Formula  Symmetry  Functional  Equilibrium volume V_0 within the random phase approximation (RPA) [Å³ per atom]  experiment
BeO5Si2  Aem2, no. 39  the RPA on the volume (on r2SCAN's orbitals)  11.58  -
GeK3Ni3O17Ta3  P3m1, no. 156  the RPA on the volume (on r2SCAN's orbitals)  10.99  -
H4IrO4Th3  P4/mmm, no. 123  the RPA on the volume (on r2SCAN's orbitals)  11.96  -
AlLaSi2  P-3m1, no. 164  the RPA on the volume (on r2SCAN's orbitals)  21.55  volume = 21.80 Å³/atom (diffraction)